{"formula": "AsClCuGa", "sg": "I212121", "xc": "PET-OMAD-S (machine-learned potential)", "atomic volume [Å³ per atom]": 22}
{"formula": "TaVSe5", "sg": "I4mm", "case": "at 8 GPa", "xc": "CHGNet 0.3.0 (machine-learned potential)", "atomic volume [Å³ per atom]": 23}
{"formula": "CuSbS2", "sg": "R3m", "expt.": "CuSbS2 (Pnma): volume = 20.70 Å³/atom (diffraction)", "xc": "LDA", "atomic volume [Å³ per atom]": 21}
{"formula": "thortveitite-type Mn2O7P2", "case": "at 3 GPa", "expt.": "Mn2O7P2 (C2/m) at ambient pressure: volume = 11.45 Å³/atom (diffraction)", "xc": "SevenNet-l3i5 (machine-learned potential)", "atomic volume [Å³ per atom]": 12}
{"formula": "C6Mo3VW2", "sg": "P3m1", "xc": "r2SCAN", "atomic volume [Å³ per atom]": 10}
{"formula": "NiAs-type SV", "sg": "P63/mmc", "expt.": "volume = 14.21 Å³/atom (diffraction)", "xc": "SevenNet-l3i5 (machine-learned potential)", "atomic volume [Å³ per atom]": 13}
{"formula": "Ti4TaGa4Al", "sg": "C2/m", "case": "-2% uniaxial strain along [001]", "xc": "PBE", "atomic volume [Å³ per atom]": 16}
{"formula": "Ge2HfO8Si", "sg": "Cmmm", "case": "ε_[010] = +2.4%, uniaxial", "xc": "PBEsol", "atomic volume [Å³ per atom]": 10}
{"formula": "NbO6Zr2", "sg": "Immm", "xc": "PBE", "atomic volume [Å³ per atom]": 11}
{"formula": "Nb2WTiO8", "sg": "Pm", "xc": "r2SCAN", "atomic volume [Å³ per atom]": 11}
{"formula": "CdPbS2", "sg": "I4/mcm", "case": "at 3 GPa", "xc": "SevenNet-0 (machine-learned potential)", "atomic volume [Å³ per atom]": 22}
{"formula": "CSe6Sn2", "sg": "C222", "case": "at 1.5 GPa", "xc": "LDA", "atomic volume [Å³ per atom]": 30}